{"formula": "cubic sodium bromide", "sg": "Pm-3m", "xc": "AM05", "volume [Å³ per atom]": 25.3, "observed": "NaBr (Fm-3m): volume = 26.64 Å³/atom (diffraction)"}
{"formula": "tetragonal Fe6PtPd5 intermetallic", "sg": "P4/mmm", "xc": "MACE-MPA-0 (machine-learned potential)", "volume [Å³ per atom]": 14.0}
{"formula": "Ga3P2As", "sg": "Cm", "case": "Imm2 order", "xc": "DFT-PBE", "volume [Å³ per atom]": 22.1}
{"formula": "orthorhombic aluminum gallium nitride (AlGa2N3)", "sg": "Cmc2_1", "case": "+2.4% axial strain in the [010] direction", "xc": "DFT-PBEsol", "volume [Å³ per atom]": 11.2}